First-principles data

Task: estimate the optB88-vdW result for GeAs2Te4 [R-3m] (-1% biaxial strain in the (0001) plane).
Answer: calculated electronic band gap 0.29 eV

Q: What does r2SCAN+rVV10 give for SiTe2 [Pa-3] (+1.6% uniaxial strain along [111])?
A: The calculated electronic band gap is 0.00 eV.

Q: What does PBEsol give for monoclinic Ca$_{4}$GeTe$_{2}$S$_{3}$ [#5] (ε = -2.4% along [100], all other strain components zero)?
A: The calculated electronic band gap is 1.47 eV.

Task: estimate the HISS result for monoclinic niobium diphosphide [#12] ((010) in-plane biaxial strain of -3%).
Answer: calculated electronic band gap 0.00 eV

Task: estimate the GW (G0W0@HSE06) result for nitronium nitrate (N2O5) [P63/mmc] (at 0.5 GPa).
Answer: calculated electronic band gap 6.07 eV

Q: What does HSE06 give for trigonal W$_{3}$TiC$_{2}$Ge$_{2}$ [#156]?
A: The calculated electronic band gap is 0.00 eV.

Task: estimate the GW (G0W0@HSE06) result for hexagonal LiGeP [#186].
Answer: calculated electronic band gap 1.04 eV

Q: What does HSE06 give for tetragonal BaAg$_{2}$SbSi [#107]?
A: The calculated electronic band gap is 0.00 eV.

Task: estimate the N12 result for cubic Cs$_{2}$SeI$_{6}$ [#225].
Answer: calculated electronic band gap 0.91 eV

Q: What does WC give for orthorhombic dicalcium cuprate [#71] (at a pressure of 15 GPa)?
A: The calculated electronic band gap is 0.00 eV.
In experiments on Ca2CuO3 (Immm) at ambient pressure, the band gap is 1.7 eV (electron spectroscopy).

Q: What does HSE06 give for monoclinic Lu$_{2}$ScAlO$_{6}$ [#12]?
A: The calculated electronic band gap is 5.56 eV.

Q: What does r2SCAN+rVV10 give for ZrMo2O8 [P-3m1]?
A: The calculated electronic band gap is 3.52 eV.

Task: estimate the HSE06+D3 result for C4O2Se4 [P21/c] (+0.75% biaxial strain in the (010) plane).
Answer: calculated electronic band gap 3.52 eV

Task: estimate the HSE06 result for monoclinic In$_{2}$Ga$_{2}$Sb$_{3}$As [#6].
Answer: calculated electronic band gap 0.00 eV

Q: What does HSE06+D3(BJ) give for C10H8Cl2CuI2N2 [P-1]?
A: The calculated electronic band gap is 2.98 eV.

Q: What does DSH give for C2H12Ga2N2 [P21/c] (at 2 GPa)?
A: The calculated electronic band gap is 7.42 eV.